Measurements on Te (P3121) find a volume of 33.99 Å³/atom (diffraction). SCAN predicts that trigonal Te (P3121) has a mean atomic volume of 33.7 A^3/atom.
r2SCAN+D3(BJ) predicts that Nb₂SSe₂Te (No. 156) (P3m1 ordering, 27% unlike pairs) has a density of 6.159 g/cm^3, an average distance from each atom to its closest neighbor of 2.587 Å, a cell parameter a of 3.482 Å and a lattice constant c of 25.85 Å.